DFT results

Within r2SCAN meta-GGA, the (021) surface plane of RaVSe3 (space group Cmc21) (remark: may be polar) is found to have a surface energy per unit area of 0.35 J/m². Y2Ge2O7 (space group P21/c) was studied in r²SCAN with the gap of HSE06, with independent particles, where its Im(ñ) of the film at 365 nm equals 0.00 and its thin-film refractive index (n) at λ = 365 nm equals 1.84. Within r²SCAN's bands fitted to HSE06's (with spin-orbit coupling), Cd4Te2SeS (space group I-42m) is found to have a band-gap energy of the bands employed, from HSE06 with spin-orbit coupling (SOC) of 1.16 eV. Li2MgGeO4 (space group Pmn21) was studied in HSE06 hybrid DFT, where its calculated band-gap energy equals 5.85 eV. In the lab, it shows a band gap of 5.47 eV (orthorhombic Pmn2_1, powder, 300 K, diffuse reflectance spectroscopy). Within DFT (PBEsol), the (110) surface plane of La4CoSn (space group C2/m) (NSP calculation) is found to have a surface energy per unit area of 0.72 J/m². Within r2SCAN meta-GGA, Pt3Si2 (space group Cmcm) is found to have a spin polarization P of the electric current (P < 0 for minority spin) of 0.00 %, an ω_p,min over all directions of 4.34 eV, a highest Drude plasma frequency along any direction of 7.19 eV, a ρλ product of 13.0 10⁻¹⁶ Ω m², a ρ × λ (best axis) of 8.3 10⁻¹⁶ Ω m² and a (ρλ)_max (worst axis) of 20.2 10⁻¹⁶ Ω m². Within r²SCAN+rVV10, the (210) surface of Ta4W (space group I4/m) is found to have a surface energy per unit area of 3.15 J/m². Within r2SCAN meta-GGA, the (010) surface plane of Al9Si2O16(BO3) (space group Cm) is found to have a surface energy per unit area of 2.04 J/m².